## LiYF4 [I41/a]
r2SCAN meta-GGA results
remark: without LO-TO splitting
ω_max(Γ): 473 cm⁻¹
measured: highest zone-centre phonon = 447 cm⁻¹ (Raman)

## 3C-SiC
HSE06+D3 results
calculated minimum vertical gap between the valence and conduction bands: 5.76 eV
measured: smallest direct gap = 6.0 eV (cubic, 300 K)

## indium fluoride (InF3) [R-3c, rhombohedral]
r2SCANh results
formation enthalpy: -2.84 eV per atom
measured: formation enthalpy = -1189.9 kJ/mol, or -3.0831 eV/atom (298 K)

## La3CuGeSe7 [P63, hexagonal]
r2SCAN meta-GGA results
a-axis length: 10.776 Å
unit-cell parameter c: 6.197 Å
measured: a = 10.725 Å (hexagonal)

## cubic La2O3 [Ia-3, cubic]
vdW-DF-cx results
a-axis length: 11.304 Å
measured: a = 11.38 Å (bixbyite type)

## B1 RbF
HSEsol results
calculated minimum vertical gap between the valence and conduction bands: 7.80 eV
measured: band gap = 10.3 eV (NaCl structure)

## calcium boride (CaB6) [Pm-3m, cubic]
optB88-vdW results
a-axis length: 4.136 Å
measured: a = 4.152 Å

## hcp Sc [P63/mmc, hexagonal]
HSE06 hybrid DFT results
T_Debye: 419 K
measured: Debye temperature = 360 K (low-temperature value)

## CsSbSe2 [P21/c]
revPBE+D3 results
mean atomic volume: 35.2 Å^3/atom
measured: volume = 35.65 Å³/atom (diffraction)

## KAg2SbS4 [I-42m, tetragonal]
BEEF-vdW results
a-axis length: 6.981 Å
unit-cell parameter c: 8.869 Å
measured: a = 6.886, c = 8.438 Å (crystal structure determination)

## cristobalite-type BPO4 [I-4], on the r2SCAN structure
G₀W₀@HSE06 results
calculated minimum vertical gap between the valence and conduction bands: 11.95 eV

## Mo [Im-3m]
r2SCAN+D3 results
elastic stiffness constant C33: 509 GPa
elastic stiffness constant C44: 111 GPa
elastic stiffness constant C66: 111 GPa
measured: C44 = 110 GPa (bcc)

## α-Fe2O3 [R-3c, rhombohedral]
vdW-DF3-opt2 results
shear modulus (isotropic average): 74.8 GPa
aggregate Young's modulus: 196 GPa
isotropic Poisson's ratio: 0.313
elastic stiffness constant C11: 288 GPa
elastic stiffness constant C12: 132 GPa
elastic stiffness constant C13: 116 GPa
measured: shear modulus = 95.2 GPa (hematite, isotropic polycrystalline average), Young's modulus = 228 GPa (298 K), Poisson's ratio = 0.28 (hematite), C11 = 355.9 GPa (single crystal, 298 K, ultrasonic)

## Ca5(BO3)3F [Cm, monoclinic]
HSE06 hybrid DFT results
calculated minimum vertical gap between the valence and conduction bands: 5.98 eV

## γ-CuI
BEEF-vdW results
zone-center TO phonon frequency: 107 cm⁻¹
measured: zone-centre TO phonon = 128 cm⁻¹ (zinc blende, 190 K, Raman)

## orthorhombic I [Cmce, orthorhombic]
revPBE+D3 results
mean atomic volume: 38.6 Å^3/atom
measured: volume = 42.63 Å³/atom (diffraction)

## marcasite-type FeSe2 [Pnnm]
MS2 results
compression modulus: 119 GPa
measured: bulk modulus = 121.6 GPa (marcasite-type orthorhombic, single crystal, 300 K, single-crystal X-ray microdiffraction in diamond anvil cell)

## Na2ZnGe2S6 [Cc], on the r2SCAN structure
r2SCAN0 results
calculated minimum vertical gap between the valence and conduction bands: 4.45 eV
measured: band gap = 3.25 eV

## orthorhombic perovskite SmFeO3
r2SCAN+rVV10 results
formation enthalpy: -2.85 eV per atom
measured: formation enthalpy = -1367 kJ/mol (compiled experimental thermochemistry)

## L21 Ni2TiIn
rVV10 results
a-axis length: 6.153 Å
measured: a = 6.098 Å (X-ray diffraction)

## fluorite-type LaH2
PET-OMATPES (a learned potential that was trained on r2SCAN), at its own relaxed structure and not DFT's results
mean atomic volume: 15.2 Å^3/atom
measured: volume = 15.00 Å³/atom (diffraction)

## lead manganese oxide (Pb2MnO4) [P-421c, tetragonal]
rev-vdW-DF2 results
mean atomic volume: 15.2 Å^3/atom
measured: volume = 14.98 Å³/atom (diffraction)

## Ni3S2 [R32]
BEEF-vdW results
mean atomic volume: 13.8 Å^3/atom
measured: volume = 13.50 Å³/atom (diffraction)

## potassium palladium selenide (K2PdSe10) [Pbam, orthorhombic]
DFT (PBE) results
a-axis length: 8.584 Å
b lattice parameter: 16.843 Å
unit-cell parameter c: 11.436 Å

## K3B6O10Br [R3m, rhombohedral], on the r2SCAN structure
PBE0 results
calculated bandgap energy: 7.39 eV

## TlAsS2 [P21/c]
r2SCAN meta-GGA results
formation enthalpy: -0.33 eV per atom

## CsGdZnTe3 [Cmcm]
DFT-LDA results
a-axis length: 4.313 Å
b lattice parameter: 16.338 Å
unit-cell parameter c: 11.436 Å
measured: a = 4.416, b = 16.715, c = 11.699 Å (153 K, X-ray diffraction, on the paper's own axes)

## barium manganese phosphide (BaMn2P2) [I4/mmm, tetragonal]
vdW-DF3-opt2 results
speed of sound for longitudinal waves: 5.31 km/s
transverse elastic wave velocity: 2.98 km/s
T_Debye: 372 K
measured: Debye temperature = 348 K (ThCr2Si2-type tetragonal, single crystal, calorimetric, low-temperature heat capacity)

## CdI2-type PdTe2
BEEF-vdW results
formation enthalpy: -0.28 eV per atom
measured: formation enthalpy = -75.75 kJ/mol (298.15 K, solution calorimetry)

## alpha-CoI2 [P-3m1]
revTPSS results
remark: it relaxed far from the starting structure
local spin moment on Co: 2.43 μB

## 2H-MoSe2
DFT (PBEsol) results
formation enthalpy: -0.71 eV per atom
measured: formation enthalpy = -234.2 kJ/mol (powder, 298.15 K, fluorine-combustion calorimetry)

## rock-salt YbS [Fm-3m, cubic]
DFT (PBE) results
shear modulus (isotropic average): 50.1 GPa
aggregate Young's modulus: 118 GPa
isotropic Poisson's ratio: 0.179
elastic stiffness constant C11: 161 GPa
elastic stiffness constant C12: 11.6 GPa
elastic stiffness constant C13: 11.6 GPa